DFT results

Q: What does r2SCAN+D3(BJ) give for Si5C [I-4m2]?
A: The density of electronic states g(E) within roughly 0.2 eV on either side of the Fermi level is 0.031 states/eV per atom.

Q: What does SevenNet-0 (machine-learned potential) give for BaSr3Cl4I4 [I4mm] (remark: doubtful: the cell is unstable against strain in DFT)?
A: The G_H is 9.26 GPa, the VRH-averaged elastic modulus E is 24.95 GPa, the stiffness matrix element C11 is 51.72 GPa, the stiffness matrix element C12 is 14.62 GPa, the stiffness matrix element C13 is 15.66 GPa and the stiffness matrix element C33 is 49.29 GPa.

Task: estimate the r2SCAN meta-GGA result for KTl2TaO4 [Cm] (-1.5% biaxial strain in the (001) plane).
Answer: lowest Γ-point phonon frequency excluding acoustic modes (imaginary reported as negative) 23.22 cm-1, relative permittivity ε_r (electronic contribution, averaged over directions) 3.947 and orientationally averaged refractive index in the long-wavelength limit 1.987

Q: What does DFT-LDA give for Cd2STe [P-4m2] (+3.6% [100] uniaxial strain)?
A: The cell volume per atom is 28.6 Å³ per atom.

Task: estimate the r2SCAN meta-GGA result for IrGaGe [F-43m] (remark: without LO-TO splitting).
Answer: top zone-centre optical mode 173 cm-1

Task: estimate the WC result for V4NbSi4 [I4/m] (remark: doubtful: it includes the strain energy of another functional's geometry).
Answer: enthalpy of formation -0.13 eV per atom

Task: estimate the r2SCAN+SOC result for CaLa2Se3 [P-3m1].
Answer: enthalpy of formation -2.26 eV per atom

Task: estimate the SevenNet-l3i5+D3(BJ) (machine-learned potential) result for ZrCl4 [I-42m].
Answer: cell volume per atom 32.4 Å³ per atom
In experiments on ZrCl4 (P2/c), the volume is 27.82 Å³/atom (diffraction).

Task: estimate the HSE06 hybrid DFT result for Na2TaBiO6 [R3] (under biaxial strain of +0.8% in the (10-10) plane).
Answer: theoretical direct gap E_g,dir 2.929 eV

Q: What does DFT-LDA give for BaMgS2 [Cmcm]?
A: The direction-averaged hole mass m_h (harmonic mean) is 0.627 mₑ.

Task: estimate the DFT (PBEsol) result for MgHfIrAl [F-43m] (cell parameters taken from MgHfIrGa).
Answer: density of electronic states g(E) within roughly 0.2 eV on either side of the Fermi level 0.211 states/eV per atom and average Fermi velocity 3.133 10⁵ m/s

Q: What does DSH give for SrMgTl2Cl6 [R-3]?
A: The theoretical direct gap E_g,dir is 6.784 eV.

Q: What does DFT (PBEsol) give for IrAlF6 [R-3]?
A: The cell volume per atom is 11.4 Å³ per atom.

Q: What does rVV10 give for SnTi3S8 [C2/m]?
A: The cell volume per atom is 20.7 Å³ per atom.

Q: What does DFT-LDA give for ZrSnO4 [P2_12_12_1] (remark: doubtful: it includes the strain energy of another functional's geometry)?
A: The enthalpy of formation is -2.90 eV per atom.

Task: estimate the r2SCAN meta-GGA result for MgScCuSn [F-43m].
Answer: electrical resistivity at 300 K 33.5 μΩ-cm